Computed values

r²SCAN+U gives Li2PbW3O12 (P2/c) a volume per atom of 11.6 Å^3/atom. r²SCAN gives K6Mo2O9 (Fm-3m) a volume per atom of 20.6 Å^3/atom. r²SCAN+rVV10 gives La5Ni2PtGa2Si3BrF (R3m) a volume per atom of 22.3 Å^3/atom. r²SCAN predicts that InGaO3 (Pna21) has a volume per atom of 11.9 Å^3/atom. As measured, InGaO3 (P63/mmc) has a volume of 11.42 Å³/atom (diffraction). r²SCAN+rVV10 predicts that Cs4Na3CaSbTe3 (P2_1/m) has a volume per atom of 38.3 Å^3/atom. GGA-PBEsol gives LiCu2PSe4 (I-4) a volume per atom of 20.5 Å^3/atom. r²SCAN gives ScMn2Fe4Sn6 (Cmmm) a volume per atom of 17.5 Å^3/atom. r²SCAN predicts that Ta8SbS (P4mm) has a volume per atom of 18.4 Å^3/atom. r²SCAN+rVV10 gives RbVN2 (Pbca) a volume per atom of 16.7 Å^3/atom. r²SCAN gives Ba7Sr6Hg(O2)14 (P-1) a volume per atom of 15.8 Å^3/atom. r²SCAN gives In2SeS2 (Fddd) a volume per atom of 24.1 Å^3/atom. r²SCAN+rVV10 predicts that ZnInI3 (Pmma) has a volume per atom of 36.6 Å^3/atom. r²SCAN gives LiTiTa2N4 (P-3m1) a volume per atom of 10.1 Å^3/atom. r²SCAN+rVV10 gives Cs2S3O10 (P-1) a volume per atom of 17.2 Å^3/atom. r²SCAN+U+rVV10 gives V2Si2O8(OH)2·H2O (P2_12_12) a volume per atom of 10.5 Å^3/atom. r²SCAN+rVV10 predicts that TaNi5PoSe (Cmcm) has a volume per atom of 16.1 Å^3/atom.